First-principles data

tetragonal SrBrI (P4/nmm) was studied in GW (G₀W₀@HSE06), where its calculated smallest direct gap equals 6.005 eV. In the lab, SrBrI (Pnma) shows an optical gap of 5.7 eV (78 K).
Within HSE, orthorhombic PdIrSr2N2 (Pmmm) is found to have a calculated band gap of 0.00 eV.
Within HSE, tetragonal In5AgS4Se4 (P-42m) is found to have a volume of 28.0 Å³/atom.
Within DFT-LDA, hexagonal YSi2 (+0.8% [0001] uniaxial strain) (remark: without LO-TO splitting) is found to have a top optical phonon of 429 cm-1.
monoclinic PbSnLi2Br6 (Pm) was studied in optB88-vdW, where its volume equals 31.7 Å³/atom.
Within HSE, wurtzite GaAs ((11-20) in-plane biaxial strain of +1.5%) is found to have a strain normal to the (11-20) plane of -0.722 %.
Mg2BeCd3Te6 (P3m1) was studied in PET-OMat-S (machine-learned potential), where its lowest optical phonon at the zone centre (negative if imaginary) equals 20.21 cm⁻¹, its mean lattice thermal conductivity at 300 K equals 2.224 W/(m K), its lattice thermal conductivity across the c axis at 300 K equals 2.292 W/(m K), its lattice thermal conductivity along the c axis at 300 K equals 2.088 W/(m K) and its mean lattice thermal conductivity at 300 K with a single isotope of each element equals 2.257 W/(m K).
chalcopyrite GaCuS2 ((001) in-plane biaxial strain of +1.5%) was studied in DFT-LDA, where its volume equals 18.1 Å³/atom. Experimentally, unstrained GaCuS2 (I-42d) has a volume of 18.72 Å³/atom (diffraction).
Within r²SCAN, tetragonal AlGaScN3 (I4mm) is found to have an energy of formation of -1.21 eV/atom.
Within DFT-LDA, HfS (P63/mmc) is found to have a density of states within about 0.4 eV of the Fermi level of 0.325 states/eV per atom.
Within r2SCAN0, CdZn3S3Se (Pmm2) is found to have a calculated band gap of 3.61 eV.
trigonal CuSrO6I (P312) (-0.75% [1-100] uniaxial strain) was studied in HSE (remark: doubtful: two programs disagree under PBEsol), where its calculated band gap equals 2.71 eV.
orthorhombic Al3AuPd5Zr3 (Imm2) was studied in GGA-PBEsol, where its energy of formation equals -0.78 eV/atom.
ε-Ti2N ((110) in-plane biaxial strain of -3%) was studied in HSE, where its density of states within about 0.2 eV of the Fermi level equals 0.327 states/eV per atom, its energy relative to the unstrained cell equals 38.80 meV/atom and its mean in-plane stress, positive in tension equals -18.37 GPa.
Within BEEF-vdW, TaMnRh2 (P4/mmm) is found to have a net moment of 0.89 μB/atom.
Within vdW-DF3-opt1, 1T-TiS2 (P-3m1) is found to have a density of states within about 0.2 eV of the Fermi level of 0.190 states/eV per atom and a mean Fermi velocity of 3.080 10⁵ m/s.